Compound & Space group & System & Theory & Remark & Result & experimental value \\
\hline
As1 Ga3 P1 Sb1 & Imm2, #44 & (100) face, 8.1 Å thick film & DFT-LDA & - & ionization potential 4.8 eV & - \\
titanium selenide Ti$_3$Se$_4$ & P6$_3$/m, #176 & (0001) face, 5.3 Å thick film & GGA-PBE & - & mean distance to the closest neighbouring atom 2.498 Å; vertical distance between the film's topmost and bottommost nuclei 4.364 Å; smallest interatomic separation 2.449 Å & - \\
hafnium titanium oxide HfTiO$_4$ & P2$_1$/c, #14 & (010) face, 9.5 Å thick film & r²SCAN & - & theoretical bandgap 3.3 eV & HfTiO4 (orthorhombic, Pbcn): optical gap = 3.42 eV (nanostructure, nanocrystalline sputtered film, allowed indirect transition, optical transmission) \\
tungsten molybdenum silicide WMo$_2$Si$_6$ & C222, #21 & - & r²SCAN & - & unit cell dimension a 4.586 Å; b 7.940 Å; lattice constant c 6.589 Å & - \\
Mo1 S1 Se1 & P$\bar{6}$m2, #187 & Cl incorporated on the Se sublattice (Cl$_\text{Se}$), 1 out of 8 & r2SCAN+D3(BJ) & - & substitution energy 0.6 eV & - \\
Br1 N2 Sc1 V2 & P$\bar{6}$m2, #187 & neutral N-site vacancy (v$_\text{N}$), 24-atom supercell & GGA-PBE & - & DOS near E$_F$ (about ±0.4 eV) 0.729 states/eV per atom; total spin moment per cell 0.000 μ_B; highest spin magnetic moment among all atomic sites 0.000 μ_B & - \\
B20 NiSi & P213 & (001) surface, 13.4 Å film & GGA-PBEsol & - & surface energy γ 1.1 J m-2 & - \\
ilmenite-type MgSnO$_3$ & - & - & r²SCAN & - & theoretical smallest direct gap 3.807 eV & - \\
Sr2N & R-3m & - & DFT-LDA & - & DOS near E$_F$ (about ±0.2 eV) 0.326 states/eV per atom; average Fermi velocity 4.606 10⁵ m/s & - \\
monoclinic ZrO$_2$ & - & (010) face, 10.5 Å thick film & HSE06@PBE & - & theoretical bandgap 3.5 eV & bulk ZrO2 (P21/c): band gap = 5.5 eV \\
1T-SnSe$_2$ & - & 2D form, thickness 1 layer & PBE+D3(BJ) & - & harmonic average of the effective mass of holes over crystal directions 0.374 m0 & - \\
Tl2O & R-3m & sheet, 4 layers & rev-vdW-DF2 & - & ionization potential 4.9 eV & - \\
hafnium zirconium titanium oxide HfZrTi$_2$O$_8$ & Pm, #6 & neutral O-site vacancy (V$_\text{O}$) (site 3 of 8), 24-atom supercell & GGA-PBEsol & - & average nearest-neighbor outward relaxation at the defect site -0.024 Å; largest host-atom relaxation distance 0.173 Å & - \\
indium aluminum antimonide InAl$_4$Sb$_5$ & Cm, #8 & Ge incorporated on the Sb sublattice (Ge$_\text{Sb}$) (site 5 of 5), 1 out of 15 & GGA-PBE & - & theoretical largest energy gap near the Fermi level 0.676 eV; theoretical gap between the highest occupied and lowest unoccupied levels 0.000 eV & - \\
Hf-Co-Ag-Bi compound Hf$_{12}$CoAgBi$_4$ & P$\bar{6}$2m, #189 & - & MS2 & doubtful: it includes the strain energy of another functional's geometry & formation energy per atom -0.2 eV per atom & - \\
Li-Bi compound Li$_3$Bi & P6$_3$/mmc, #194 & neutral Bi-site vacancy (V$_\text{Bi}$), Li-rich case, periodic cell with 24 atoms & PBEsol+D3(BJ) & - & formation energy 0.9 eV & - \\
Ru-Cu-Al compound RuCuAl$_3$ & I4mm, #107 & Ge incorporated on the Al sublattice (Ge$_\text{Al}$) (next to 2 Al, 4 Cu and 4 Ru), 1 out of 15 & GGA-PBE & - & unit cell dimension a 3.185 Å; lattice constant c 13.84 Å; average distance from the dopant site to its 10 nearest neighbors 2.711 Å; change in average atomic volume 0.652 % & - \\
Mo1 S1 Te1 & R3m, #160 & 2D form, layer count 2 & r2SCAN+D3(BJ) & - & mean distance to the closest neighbouring atom 2.520 Å; height difference Δz between the highest and lowest atoms 9.930 Å; average layer-to-layer distance 6.576 Å & - \\
C4 Mo1 Si3 & Cm, #8 & Ga incorporated on the Si sublattice (Ga$_\text{Si}$) (site 5 of 6), 1 out of 12 & GGA-PBE & - & substitution energy 1.3 eV & - \\
yttrium lutetium scandium oxide Y$_2$LuScO$_6$ & R3, #146 & - & r²SCAN & - & average electron effective mass 0.70 m0 & - \\
CdSb-type ZnSb & - & (100) face, 9.4 Å thick film & LAK & - & electron affinity (EA) 3.8 eV & - \\
Al2 As3 Ga2 In1 P2 & Pm, #6 & - & r²SCAN & doubtful: it includes the strain energy of another functional's geometry & ΔE$_{mix}$ vs. Cm Ga$_3$Al$_2$P$_2$As$_3$ and Cm In$_3$Al$_2$P$_2$As$_3$ 3.222 meV/atom & - \\
B1 C1 La1 & I4mm, #107 & - & rev-vdW-DF2 & - & DOS near E$_F$ (about ±0.4 eV) 0.436 states/eV per atom & - \\
Fe-Pt-Pd compound Fe$_2$PtPd & Pmmm, #47 & (110) face, 6.5 Å thick film & PET-OMat-S (machine-learned potential) & - & surface energy γ 1.7 J m-2 & - \\
C1 Hf3 N2 & C2/m, #12 & - & GGA-PBE & - & mean atomic volume 12 Å3/atom & - \\
β-NaS & - & (11$\bar{2}$0) face, 8.9 Å thick film & PET-MAD-S 1.6+D3(BJ) (machine-learned potential) & - & surface energy γ 0.6 J m-2 & - \\
Li-Ru-Zn compound LiRuZn$_2$ & Fm$\bar{3}$m, #225 & neutral antisite Ru on the Li sublattice (Ru$_\text{Li}$), 32-atom supercell & GGA-PBE & - & DOS near E$_F$ (about ±0.4 eV) 0.631 states/eV per atom & - \\
hcp Y & P63/mmc & - & GGA-PBEsol & - & DOS near E$_F$ (about ±0.2 eV) 1.943 states/eV per atom & - \\
m-HfO$_2$ & - & (010) face, 7.8 Å thick film & GGA-PBE & - & electron affinity (EA) 1.9 eV & HfO2 (phase not stated): electron affinity = 2.5 eV \\
Pb4Te2SSe & Pmmm & - & SevenNet-0 (machine-learned potential) & - & largest normal-mode wavenumber at the simulation cell's Brillouin-zone center 152.7 cm^-1 & - \\
manganese vanadium oxide MnVO$_4$ & Cmmm, #65 & - & HSEsol & - & net spin moment 0.7 μ_B/atom & - \\
lanthanum boride LaB$_6$ & Pm$\bar{3}$m, #221 & Al incorporated on the B sublattice (Al$_\text{B}$), 8.33% Al substitution & GGA-PBEsol & - & DOS near E$_F$ (about ±0.4 eV) 0.147 states/eV per atom & - \\